Crystal & Symmetry & System & measured & Functional & Calculated E_gap [eV] \\
\hline
Sn2SiSSe5 & P3m1, No. 156 & on the lattice of Sn2GeSSe5 & - & CAM-B3LYP & 3.64 \\
MgYIr4 & F-43m, No. 216 & - & - & hybrid DFT (HSE06) & 0.00 \\
NaBe4P3 & R-3m, No. 166 & on the lattice of NaBe4As3 & - & DFT (r2SCAN) & 1.15 \\
Cr4Co2CAs & P-3m1, No. 164 & - & - & HISS & 0.00 \\
tetragonal YNbO4 & I41/a & - & YNbO4 (C2/c): band gap = 4.4 eV (transmittance) & B3PW91 & 5.73 \\
Ti & P6/mmm & +3.6% shear strain between [11-20] and [1-100] & unstrained Ti (P63/mmc): band gap = 0 eV (a metal, no gap) & hybrid DFT (HSE06) & 0.00 \\
PtTaF6 & C2/m, No. 12 & -1.2% biaxial strain in the (100) plane & - & DFT (LDA) & 0.00 \\
Sr2Ni4Si3 & I-4m2 & on the lattice of Sr2Pt4Si3 & - & DFT-PBEsol & 0.00 \\